hexagonal GaAl2BN4 (P-6m2, #187) by MACE-MPA-0+D3(BJ) (machine-learned potential) (remark: doubtful: it relaxed to a cell whose proportions differ from the given one's by over 8%) → volume per atom 10.9 Å^3/atom
tetragonal Ba2ZrSnO6 (P4/mmm, #123) by PBEsol → volume per atom 14.4 Å^3/atom
monoclinic SrEuMg4Sb4 (P2/m, #10) by PET-OMat-S (machine-learned potential) → lowest zone-centre optic mode frequency (negative when imaginary) 62.78 1/cm
HfNaTeSe (R3m), at 8 GPa by LDA (VWN) → density of electronic states g(E) within roughly 0.2 eV on either side of the Fermi level 0.409 states/eV per atom, ⟨vF⟩ 5.175 10⁵ m/s
rhombohedral ZrNbCN (R3m, #160), [11-20] axis strained uniaxially by +1% by PBEsol → volume per atom 11.5 Å^3/atom
trigonal SrBi2O6 (P-31m, #162), +3% strain along the [0001] axis, no transverse cell relaxation by BLYP → lowest zone-centre optic mode frequency (negative when imaginary) 71.91 1/cm
Janus SnSSe by LDA → volume per atom 23.2 Å^3/atom
cubic TiTa (Pm-3m, #221) by PBEsol → ρ_calc 11.26 g/cc, average nearest-neighbor distance 2.799 Å, lattice constant a 3.232 Å, minimum nearest-neighbour distance for Ti 2.799 Å
CsCu2Cl3 (Cmcm), +1.6% biaxial strain in the (001) plane by PBEsol → hole effective mass mh* harmonically averaged over directions 3.203 m₀, strain energy 0.235 meV/atom, avg. in-plane stress (+ = tension) 0.255 GPa
hexagonal NbAl (P-6m2, #187) by PBE → lowest zone-centre optic mode frequency (negative when imaginary) 172.6 1/cm
Ta2AsP (P-6m2), +3% uniaxial strain along [11-20], other dimensions held by PBEsol → lowest zone-centre optic mode frequency (negative when imaginary) 147.6 1/cm
monoclinic Ge2Bi2SeTe4 (Cm, #8), +3% (001) biaxial strain by PBEsol → lattice constant a 13.85 Å, cell parameter along the b axis 6.223 Å, c-axis lattice parameter 9.428 Å, ρ_calc 6.673 g/cc, average nearest-neighbor distance 2.819 Å, minimum distance from Se to its nearest neighbors 2.817 Å
hexagonal ordered SrZn2.5Cd2.5 (P-6m2, #187) by PET-OMat-S (machine-learned potential) → lowest zone-centre optic mode frequency (negative when imaginary) 15.65 1/cm
monoclinic ordered CdS0.5Te0.5 (Cm, #8) by PBEsol → volume per atom 29.2 Å^3/atom
rock salt lithium hydride, [111] axis strained uniaxially by -0.8% by PBEsol+D3(BJ) → volume per atom 7.2 Å^3/atom [measured: unstrained LiH (Fm-3m): volume 8.45 Å³/atom (diffraction)]
K4CdP2 (R-3m), +0.8% uniaxial strain along [11-20] by r²SCAN (remark: doubtful) → static εr 7.9